First-principles data

Within RPBE//rev-vdW-DF2, C2H5/IrAl(110), Al/Ir-terminated surface (1.02 nm² cell) (remark: not checked against measurements) is found to have an average formation energy per adsorbate with respect to CH4 and H2 gases, 6.8 adsorbates/nm² of 2.20 eV, an average formation energy per adsorbate with respect to CH4 and H2 gases, 7.8 adsorbates/nm² of 2.40 eV and an average formation energy per adsorbate with respect to CH4 and H2 gases, 8.8 adsorbates/nm² of 2.79 eV.
atomic Br adsorbed on Mo/N-terminated β-Mo2N(001) was studied in detailed balance with unit sticking on optB88-vdW//rev-vdW-DF2 (remark: the same calculation in rev-vdW-DF2 missed its lab check on binding energies), where its log10 of the thermal desorption rate constant k_des in s⁻¹ at 200 °C equals -28.0, its log10 of the thermal desorption rate constant k_des in s⁻¹ at 300 °C equals -20.7 and its log10 of the thermal desorption rate constant k_des in s⁻¹ at 400 °C equals -15.6.
Within r2SCAN, interstitial O in amorphous In-Zn oxide (In:Zn = 1:3) (at a site where it rests at charge 0 as a peroxide ion, with O bonded to Zn at 2.00 Å, Zn at 2.08 Å, Zn at 2.22 Å, and O bonded to Zn at 2.04 Å, In at 2.13 Å, Zn at 2.13 Å) (remark: a learned potential made the glass; not checked against measurements, and a related check on crystals missed; the RPA puts such levels lower in energy; one site in one model) is found to have a (0/2−) level's depth below the conduction band minimum of 0.46 eV.
the reaction Ni(Me-amd)* → Ni(CH3NC(CH3)NCH2)* + H* on Ni/Si-terminated NiSi(111) (Me-amd: N,N'-dimethylacetamidinate) was studied in optB88-vdW//rev-vdW-DF2 (remark: the same calculation in rev-vdW-DF2 missed its lab check; the barrier may be too low, as DFT didn't follow the whole path), where its activation barrier relative to the adsorbed reactant equals 1.43 eV.
Within HISS, oxygen vacancy (V_O) close to the interface between amorphous Al2O3 and amorphous SiO2 (2.1 Å into the amorphous Al2O3 from interface 2, at a site bonded to 3 Al) (remark: one site in one model; a metastable level in HSE06; the glass itself may hold the carrier; the same calculation in HSE06 missed its lab check) is found to have a (0/-1) charge transition level above the VBM of amorphous Al2O3 of 5.99 eV and a (-1/-2) charge transition level above the VBM of amorphous Al2O3 of 6.02 eV.
Within r2SCAN+rVV10, polar o-Hf0.5Zr0.5O2 (Pca2_1) with a cation sublattice that is 12.5% W and 6.25% vacant, the vacancies compensating the W (stress-free, one quasi-random Zr14Hf12W4O64 cell) (remark: the polar phase is strongly distorted) is found to have an O effective coordination number of 2.8 and a mean bond length around O of 2.064 Å.
Within r2SCAN+rVV10//rev-vdW-DF2, Cl8Nb3 in P-3m1, No. 164 (remark: not checked against measurements; open d shells are described poorly without a U) is found to have a heat of formation at 298 K from solid niobium and Cl2 gas at 1 bar, with harmonic phonons of -1.638 eV atom⁻¹.
Y-doped anatase TiO2 with 2 Y substituting for Ti and 1 oxygen vacancy per 12 formula units (lowest arrangement found, stress-free, space group P1, the ideal anatase cell's axes a ≤ b, single domain at 0 K and fixed strain) was studied in r2SCAN+rVV10 with PBEsol's Born charges and ε∞ (remark: this method missed its lab check; the cell is polar, so this may be a frozen ferroelectric's response), where its avg. static dielectric constant κ equals 33.0, its static k-value in the a direction equals 46.8, its static ε_r along b equals 30.2 and its total (ionic + electronic) dielectric constant in the c direction equals 22.1.
rutile TiO2 with 1 Ti replaced by La and 1 by Sb in a supercell of 8 formula units (lowest arrangement found, stress-free, space group C2, the ideal rutile cell's axes a ≤ b) was studied in LDA (remark: not checked against measurements; the rutile cell is partly reconstructed; functionals give different forms of the rutile cell; the cell is polar, so this may be a frozen ferroelectric's response; undoped rutile TiO2 comes out much too soft; includes local shifts around the defects), where its ionic polarization P_ion (nominal charges) equals 8.4 μC/cm2.
Within rev-vdW-DF2//r2SCAN+rVV10, the reaction O-H* + Si(OEt)4 → O-Si(OEt)3* + EtOH (first ligand exchange) on α-cristobalite SiO2(101) with 4.9 single Si-OH groups per nm² (1.63 nm² cell) (remark: not checked against measurements) is found to have a reactant adsorption energy (negative if bound) of -1.20 eV, a reaction energy with both reactants and products at infinite separation of -0.82 eV, a reaction energy at the most stable site found, from separated reactants to separated products of -0.97 eV, an E(adsorbed products) − E(separated reactants), before desorption of -1.30 eV and an E_des (product) of 0.49 eV.
Within r2SCAN+rVV10, initially clean amorphous InGaZnO4 with 0.9 O atoms per nm² each replaced by 2 Cl (1.16 nm² cell) (remark: one patch of a glass that a learned potential made) is found to have a back-bond scission count per cell of 0.0.
an O vacancy near the o-Hf0.5Zr0.5O2(100)/a-SiO2 interface (0.6 Å into the amorphous SiO2 from interface 1, at a site bonded to 1 Hf + 1 Si) was studied in HSE06 (remark: one site in one model; one charge is only metastable; includes a wider rearrangement of the stack; not converged with the cell's size; this method missed its lab check; includes rebonding), where its vertical level above valence band of orthorhombic Hf0.5Zr0.5O2 (charge +1 to +2) equals 0.77 eV, its structural relaxation energy after vertical charging, q = +1 to q = +2 equals 4.83 eV and its 1D configuration coordinate offset ΔQ, charge states +2/+1 equals 19.9 amu^½ Å.
Within PBE0-D3(BJ), the gas-phase reaction Sn(OEt)2 → SnH(OEt) + MeCHO (remark: not checked against measurements; the saddle lies below the separated products) is found to have a Δ‡H at 298 K (one step) of 119.5 kJ/mol and a ΔS‡ (298 K, 1 bar), one step of -4 J/(mol K).
The Na_i defect in trigonal Te was studied in HSE06 + a hydrogenic model with r2SCAN's band mass (remark: an unsure finite-size correction; a lower state may be missing; spin-orbit coupling matters here, and is left out; this method missed its lab check), where its (+/0) level relative to the valence band maximum equals 0.72 eV and its (+/0) level's depth below the conduction band minimum equals 0.00 eV.
The reaction NH2* + H* → NH3(g) (recombinative desorption) at two neighbouring top atoms (Ga-NH2 and Ga-H) on otherwise H-covered GaN(0001), with one Mg atom in the nearest like top site that isn't bonded to the site (H on three top atoms in four, 1.05 nm² cell) was studied in transition-state theory on RPBE//r2SCAN+rVV10 (remark: r2SCAN+rVV10 missed its lab check on barriers; the products lie above the transition state; the surface rearranged as it relaxed), where its base-10 logarithm of the barrier-crossing rate constant in s⁻¹ at 700 °C equals 11.4, its base-10 logarithm of the barrier-crossing rate constant in s⁻¹ at 900 °C equals 11.8 and its base-10 logarithm of the barrier-crossing rate constant in s⁻¹ at 1100 °C equals 12.1.
The reaction MoO2(acac)2 → C10H13MoO6* + H* (by C-H scission; MoO2(acac)2 = bis(acetylacetonato)dioxomolybdenum) at a full inhibitor layer of acetylacetone (enol) (bound by Hacac → C5H7O2* + ½ H2; 3.3 per nm²), less one molecule per cell, on clean molybdenum (110) surface (1.54 nm² cell, gas at 10 Pa) was studied in transition-state theory on optB88-vdW//r2SCAN+rVV10 (remark: not checked against measurements; the inhibitors move aside, over an unknown barrier; with estimated vibrations), where its Arrhenius E_a of the reaction from the adsorbed state at 250 °C equals 0.71 eV, its log10 k_fwd (k_fwd in s⁻¹, adsorbed reactant) at 250 °C equals 6.2, its log10 k_r (reverse reaction, k_r in s⁻¹) at 250 °C equals 6.4 and its log10 of the reaction probability at 250 °C equals 0.0.
The Zr_Si defect in beta-N4Si3 was studied in DD-RSH-CAM (remark: this charge state isn't settled), where its r_min(Zr–N), charge state q = -2 equals 2.01 Å, its magnitude of the Zr displacement from its lattice site for defect charge -2 equals 0.34 Å, its r_min(Zr–N), charge state q = -4 equals 1.90 Å and its magnitude of the Zr displacement from its lattice site for defect charge -4 equals 0.59 Å.
Within r2SCAN+rVV10, single-layer GeSe with the SnS-type structure (at +4% strain along the zigzag axis with the other axis held, relaxed from a polar start) (remark: not checked against measurements) is found to have a minimum Ge–Se distance for 5-fold coordinated Ge of 2.51 Å and a longest Ge–Se bond length (5-fold coordinated Ge) of 3.51 Å.
dissociative electron attachment to gas-phase IrH2F2 yielding H⁻ and IrHF2 was studied in PBE0-D3(BJ)//ωB97X-D3(BJ) (remark: not checked against measurements), where its 0 K thermochemical threshold energy equals 1.91 eV.
Within r2SCAN-D4//ωB97X-D3(BJ), the gas-phase electron-impact dissociative ionization e + HCO → CH⁺ + O + 2e (remark: not checked against measurements) is found to have a 0 K thermochemical threshold energy of 19.47 eV.
Within LDA, polar orthorhombic (Pca21) HfO2 with Ca on 3.12% of the cation sites and compensating vacancies on 1.56% of the O sites ((111) film at -2% biaxial strain, one quasi-random Hf31CaO63 cell) (remark: not checked against measurements) is found to have a theoretical band gap E_g (counting any defect levels) of 3.6 eV.
Within r2SCAN+rVV10, the etch step (*Ge)SiHF2 + HCl(g) → *GeH + SiHClF2(g) (HCl breaking the last Si-Ge back bond) on H-terminated Ge(111) (one H per surface Ge atom) (1.25 nm² cell) (remark: its k-points omit Γ, so the gap may be too wide) is found to have a slab HOMO energy vs. vacuum before the reaction step of -4.89 eV, a lowest unoccupied level of the slab relative to the vacuum level before reaction of -3.41 eV and a highest occupied energy level of the slab relative to vacuum after the reaction step and removal of any gaseous product of -4.69 eV.
When CaNi2Zn3 (P6/mmm) is measured, a = 8.981, c = 4.066 Å (single crystal, 298 K, single-crystal X-ray diffraction). Within r2SCAN, CaNi2Zn3 in P6/mmm is found to have an a-axis lattice constant of 8.893 Å and a length of lattice vector c of 4.041 Å.
Within r2SCAN-D4/SMD//B3LYP-D4, the cleavage of the Si–H bond in the silicon cluster model SiH2(SiH3)–H by HF in aqueous solution (3 further explicit waters, etchant at 1 mol/L, direct path with no adduct) (remark: this method missed its lab check) is found to have a free energy of activation ΔG_act (25 °C, max. rise from reactants or any prior minimum) of 76.4 kJ/mol and a log10 of the Eyring rate constant per bond (s⁻¹) at 25 °C and 1 M etchant of -0.6.
Trichloro(propyl)silane adsorbed on bare TiN(100) (1.16 nm² cell) was studied in rev-vdW-DF2//r2SCAN+rVV10 (remark: not checked against measurements), where its adsorption energy of the intact molecule, negative when bound equals -1.63 eV.
Within ωB97M-V//ωB97X-D3(BJ), the ScBr + O channel of gas-phase ScOBr dissociation (remark: not checked against measurements; a ground state's spin is unsure) is found to have a dissociation energy at 0 K of 7.05 eV.
Within r2SCAN ΔSCF on r2SCAN+rVV10 geometries, a surface Ru atom (bonded to O and 9 Ru, and to C and S of the adsorbate; 1.1 Å below the adsorbate-free surface's top heavy atom) beside intact adsorbed COS on Ru(0001)-(2×2) with 0.25 ML of O in hcp sites (coverage 0.99 per nm²) (remark: its lab check passed, but had no case like this; partly dissociated, with a bond stretched by over 18%; at best metastable, as a reacted form is lower) is found to have a BE(Ru 3d5/2) relative to the Fermi edge with single-line experimental calibration of 280.20 eV, a ΔE_B(Ru 3d5/2) relative to the substrate line of 0.20 eV, a Ru 3d5/2 XPS shift due to initial-state effects, measured from the substrate's own peak of 0.18 eV and a Ru 3d5/2 final-state shift vs. the substrate line of 0.02 eV.
the gas-phase dissociative ionization e⁻ + Co(NH2)(chd) → Co(NH2) + chd⁺ + 2 e⁻ (chd: 1,3-cyclohexadiene) was studied in r2SCAN-D4//ωB97X-D3(BJ) (remark: not checked against measurements; a ground state's spin is unsure), where its 0 K thermochemical threshold energy equals 9.99 eV.
An O atom (neighbours Ga at 1.85 Å (which has 4 O), Ga at 1.87 Å (5 O), Ga at 2.07 Å (5 O)) in amorphous In-Ga-Zn oxide (In:Ga:Zn = 2:2:1) (defect-free, quenched sample 3, 1 eV broadening, energy scale calibrated to ZnO's measured peak) was studied in r2SCAN with half a core hole (remark: such values missed their lab check; a learned potential made the glass), where its O K-edge absorption onset at a cross section of 0.25 Mb equals 532.57 eV, its centroid energy of the O K-edge absorption spectrum between 528 and 548 eV equals 538.98 eV, its O K-edge XANES peak energy (peak 1 of 4) equals 535.2 eV, its O K-edge photoabsorption peak location (no. 2 of 4) equals 538.2 eV, its oxygen K-edge NEXAFS peak position (3rd peak out of 4) equals 540.1 eV and its photon energy of the 4th of 4 absorption maxima at the oxygen K edge equals 545.4 eV.
Within rev-vdW-DF2 on r2SCAN+rVV10 geometries, the reaction P-O + H2O → P-OH + H-O of one molecule with one P-O bond in borophosphosilicate glass (Si28B6P4O75, B:P:Si = 3:2:14) (at one 1.56 Å bond picked as typical, with the attacked P bonded to 4 O, and the leaving O to 1 P and 1 Si at an angle of 147° to the bond) (remark: barely checked against measurements; the glass is a bond-switching model; other bonds change too; probably about 0.2 eV too low, to judge by coupled cluster on molecules; the highest of 2 saddles; the H passes by way of another atom; a higher saddle may lie on the way) is found to have an E(TS) − E(free molecule) − E(empty glass) of 1.11 eV.
Within DLPNO-CCSD(T)/CBS//B3LYP-D4 plus ωB97M-V/SMD solvation with no outer waters, the aqueous-phase ligand substitution step [TiOF3(OH)]²⁻ + HF ⇄ [TiOF4]²⁻ + H2O (remark: not checked against measurements, and ωB97M-V/SMD's mean absolute error on binding constants is 8.1 log units) is found to have a log K at 25 °C of 10.6.
P on Zn's site in wurtzite ZnO in P63mc (charge +3, no free-carrier scattering, 1e20 defects/cm³) was studied in PBEsol (partly with r2SCAN force constants) + T-matrix and Boltzmann transport (remark: the same calculation in r2SCAN missed its lab check on dopants that give free carriers; the defect's scattering is probably a little low), where its average phonon-defect scattering rate at 1.5 THz equals 10 ns⁻¹, its average phonon-defect scattering rate at 2 THz equals 160 ns⁻¹, its average phonon-defect scattering rate at 3 THz equals 130 ns⁻¹ and its average phonon-defect scattering rate at 4 THz equals 120 ns⁻¹.